- HfO2 in P42/nmc, -2.4% biaxial strain in the (001) plane: DFT-PBEsol lattice constant a 3.467 Å, lattice constant c 5.192 Å, density 11.20 g/cm³, mean distance to the nearest neighbour 2.033 Å, shortest distance from O to its first shell of neighbours 2.033 Å, longest distance from O to its first shell of neighbours 2.033 Å; vs expt.: unstrained HfO2 (phase not stated): density 10.108 g/cm³ (X-ray diffraction)
- BPS4 in I222, no. 23, +1.2% (001) biaxial strain: r2SCAN+D3(BJ) lattice constant a 5.295 Å, lattice constant b 5.667 Å, lattice constant c 8.708 Å, density 2.161 g/cm³, mean distance to the nearest neighbour 1.956 Å, shortest distance from P to its first shell of neighbours 2.044 Å; vs expt.: BPS4 (I222): a = 5.25, b = 5.6, c = 9.04 Å (diffraction, on the paper's own axes); unstrained BPS4 (α, orthorhombic, I222): density 2.12 g/cm³ (calculated from measured lattice parameters, X-ray)
- MnB2 in P6/mmm, no. 191, -1.5% (0001) biaxial strain: DFT-PBEsol lattice constant a 2.942 Å, lattice constant c 2.921 Å, density 5.803 g/cm³, mean distance to the nearest neighbour 1.879 Å, shortest distance from Mn to its first shell of neighbours 2.240 Å, longest distance from Mn to its first shell of neighbours 2.240 Å; vs expt.: unstrained MnB2 (hexagonal, P6/mmm): a = 3.009, c = 3.037 Å, density 5.3 g/cm³ (298 K)
- CdHgTe2 in P-6m2, no. 187, at p = 2 GPa: DFT-PBE (remark: doubtful) lattice constant a 4.901 Å, lattice constant c 6.438 Å, mean distance to the nearest neighbour 2.829 Å, shortest distance from Te to its first shell of neighbours 2.829 Å, longest distance from Te to its first shell of neighbours 2.829 Å
- KScSn2O6 in Amm2, no. 38, at p = 8 GPa: DFT (r2SCAN) lattice constant a 7.944 Å, lattice constant b 5.551 Å, lattice constant c 5.727 Å, density 5.490 g/cm³, mean distance to the nearest neighbour 2.070 Å, shortest distance from Sc to its first shell of neighbours 2.030 Å
- CaGaN in P4/nmm, no. 129, -1.6% (001) biaxial strain: DFT-PBEsol lattice constant a 3.482 Å, lattice constant c 7.513 Å, density 4.514 g/cm³, mean distance to the nearest neighbour 2.036 Å, shortest distance from N to its first shell of neighbours 1.847 Å, longest distance from N to its first shell of neighbours 1.847 Å; vs expt.: unstrained CaGaN (P4/nmm): a = 3.57, c = 7.558 Å (diffraction); unstrained CaGaN (phase not stated): density 4.268 g/cm³ (tetragonal, X-ray density)
- Bi2FeAlO6 in P4/mmm, no. 123: DFT-PBE lattice constant a 3.805 Å, lattice constant c 7.713 Å, density 8.875 g/cm³, mean distance to the nearest neighbour 2.058 Å, shortest distance from Al to its first shell of neighbours 1.896 Å, longest distance from Al to its first shell of neighbours 1.902 Å
- lithium niobite (LiNbO2), -1% (11-20) biaxial strain: DFT-PBEsol lattice constant a 2.872 Å, lattice constant c 10.29 Å, density 5.917 g/cm³, mean distance to the nearest neighbour 2.082 Å, shortest distance from O to its first shell of neighbours 2.072 Å, longest distance from O to its first shell of neighbours 2.124 Å; vs expt.: unstrained LiNbO2 (P63/mmc): a = 2.9, c = 10.46 Å (experimental value quoted from earlier work)
- Ru2Co2Cu3Al7 in P4mm, at 9 GPa: DFT-PBE lattice constant a 2.919 Å, lattice constant c 20.20 Å, density 6.749 g/cm³, mean distance to the nearest neighbour 2.497 Å, shortest distance from Al to its first shell of neighbours 2.428 Å, longest distance from Al to its first shell of neighbours 2.971 Å
- SnGe in P-6m2, no. 187, +2% (11-20) biaxial strain: DFT-PBEsol lattice constant a 4.359 Å, lattice constant c 7.247 Å, density 5.414 g/cm³, mean distance to the nearest neighbour 2.583 Å, shortest distance from Sn to its first shell of neighbours 2.660 Å, longest distance from Sn to its first shell of neighbours 2.882 Å
- Ga5Al3As2Sb6 in Pm, no. 6, +0.8% [010] uniaxial strain: DFT-PBEsol lattice constant a 7.321 Å, lattice constant b 4.287 Å, lattice constant c 13.96 Å, density 4.964 g/cm³, mean distance to the nearest neighbour 2.569 Å, shortest distance from As to its first shell of neighbours 2.480 Å
- ZrO2 in P42/nmc, no. 137, at p = 6 GPa: DFT-PBE lattice constant a 3.592 Å, lattice constant c 5.190 Å, density 6.110 g/cm³, mean distance to the nearest neighbour 2.078 Å, shortest distance from O to its first shell of neighbours 2.078 Å, longest distance from O to its first shell of neighbours 2.078 Å; vs expt.: ZrO2 (P42/nmc) at ambient pressure: a = 3.596, c = 5.177 Å (diffraction); ZrO2 (tetragonal, P42/nmc) at ambient pressure: density 5.86 g/cm³